{"compound": "TaRuO4", "space_group": "Cmmm", "method": "PBE", "remark": "doubtful: it includes the strain energy of another functional's geometry", "formation energy per atom [eV atom⁻¹]": -1.92}
{"compound": "Ca3BiTaO7", "space_group": "I4mm", "method": "PBE+D3(BJ)", "lattice constant a [Å]": 3.859, "c [Å]": 26.09, "D_calc [g/cc]": 5.318, "average nearest-neighbor distance [Å]": 2.102}
{"compound": "TaW3Si8", "space_group": "I4/mmm", "method": "MACE-MPA-0 (machine-learned potential)", "lowest optical phonon frequency at Γ (imaginary shown as negative) [1/cm]": 114.9}
{"compound": "niobium indium carbide MAX phase", "system": "+1.5% equibiaxial strain in (11-20)", "method": "CHGNet 0.3.0 (machine-learned potential)", "volume [A^3/atom]": 16.4}
{"compound": "t-zirconium dioxide", "method": "PBE", "remark": "doubtful", "hole conductivity effective mass (directional harmonic mean) [m0]": 1.531}
{"compound": "MoWS4", "space_group": "P-6m2", "system": "+1% equibiaxial strain in (0001)", "experiment": "unstrained MoWS4 (alloy, P63/mmc): band gap 1.4 eV (photoluminescence at ambient conditions)", "method": "r2SCAN", "calculated energy band gap [eV]": 0.87}
{"compound": "Ga3Al2As3Sb2", "space_group": "I-4m2", "system": "+1.5% [110] uniaxial strain, lateral dimensions fixed", "method": "PBE", "average nearest-neighbor distance [Å]": 2.560, "shortest bond length from As to its first coordination sphere [Å]": 2.533, "longest As–X distance (X = first-shell neighbor) [Å]": 2.538}
{"compound": "In2GaAlS6", "space_group": "P-6m2", "method": "SevenNet-l3i5 (machine-learned potential)", "incompressibility [GPa]": 75}
{"compound": "ZrTi3Si2Ge2", "space_group": "Pm", "system": "-1.5% equibiaxial strain in (001)", "method": "PBEsol", "volume [A^3/atom]": 15.6}
{"compound": "strontium magnesium tungstate", "space_group": "P4/mbm", "method": "PBE", "remark": "doubtful", "volume [A^3/atom]": 13.2}
{"compound": "beryllium", "space_group": "P63/mmc", "experiment": "volume 8.11 Å³/atom (diffraction)", "method": "PBEsol", "volume [A^3/atom]": 7.9}
{"compound": "Sr3VMnO8", "space_group": "R3m", "system": "+3% biaxial strain in the (0001) plane, other dimensions held", "method": "PBEsol", "electron band mass [m0]": 1.88}
{"compound": "Ca2TaSnO6", "space_group": "P4/mmm", "system": "at 2.5 GPa", "method": "LDA", "volume [A^3/atom]": 12.5}
{"compound": "PdPtNi", "space_group": "P3m1", "method": "MACE-MPA-0 (machine-learned potential)", "Voigt–Reuss–Hill shear modulus [GPa]": 70.48, "Young's modulus E in the Hill approximation [GPa]": 189.2, "second-order elastic constant C11 [GPa]": 315.7, "second-order elastic constant C12 [GPa]": 154.0, "second-order elastic constant C13 [GPa]": 136.0, "second-order elastic constant C33 [GPa]": 315.7}
{"compound": "AlInN2", "space_group": "Pm", "system": "Pm order with 44% unlike pairs", "experiment": "Al0.5In0.5N (alloy, wurtzite, P63mc): optical gap 2.56 eV (film, sputtered on sapphire, degenerate n-type 10^20-10^21 cm-3, Burstein-Moss shifted)", "method": "PBE", "calculated minimum direct energy gap [eV]": 1.867}
{"compound": "CuZn2ScS4", "space_group": "I-42m", "method": "PET-MAD-S 1.6 (machine-learned potential)", "Voigt–Reuss–Hill shear modulus [GPa]": 23.03, "Young's modulus E in the Hill approximation [GPa]": 62.62, "second-order elastic constant C11 [GPa]": 89.76, "second-order elastic constant C12 [GPa]": 62.93, "second-order elastic constant C13 [GPa]": 66.48, "second-order elastic constant C33 [GPa]": 98.35}
{"compound": "LiAgBrI", "space_group": "R3m", "method": "PBE+D3(BJ)", "formation energy per atom [eV atom⁻¹]": -1.05}
{"compound": "B2NP", "space_group": "P3m1", "method": "PBE", "volume [A^3/atom]": 8.9}
{"compound": "WNbS2Se2", "space_group": "P3m1", "method": "GFN1-xTB (tight binding)", "N(E) within ~0.2 eV of EF [states/eV per atom]": 0.770, "second-order elastic constant C11 [GPa]": 139.1, "second-order elastic constant C12 [GPa]": 34.68, "second-order elastic constant C13 [GPa]": 16.11, "second-order elastic constant C33 [GPa]": 92.75, "second-order elastic constant C44 [GPa]": -3.51}
{"compound": "β-MoGe2", "space_group": "I4/mmm", "system": "+1% biaxial strain in the (001) plane", "method": "PBEsol", "remark": "without LO-TO splitting", "ω_max(Γ) [1/cm]": 267}
{"compound": "manganese(II) telluride", "space_group": "Cmcm", "experiment": "MnTe (P63/mmc): volume 25.20 Å³/atom (diffraction)", "method": "PBEsol", "volume [A^3/atom]": 20.7}
{"compound": "TiMo2N3", "space_group": "P-6m2", "method": "MACE-MPA-0 (machine-learned potential)", "formation energy per atom [eV atom⁻¹]": -0.76}
{"compound": "Nb3WO8", "space_group": "P2/m", "system": "-1% biaxial strain in the (001) plane", "method": "r2SCAN", "longest Nb–X distance (X = first-shell neighbor) [Å]": 2.082, "(001) out-of-plane strain [%]": 1.127}
{"compound": "LiAlW2O8", "space_group": "P2", "system": "-0.75% equibiaxial strain in (100)", "method": "PBE", "longest O–X distance (X = first-shell neighbor) [Å]": 2.085, "(100) out-of-plane strain [%]": 0.539}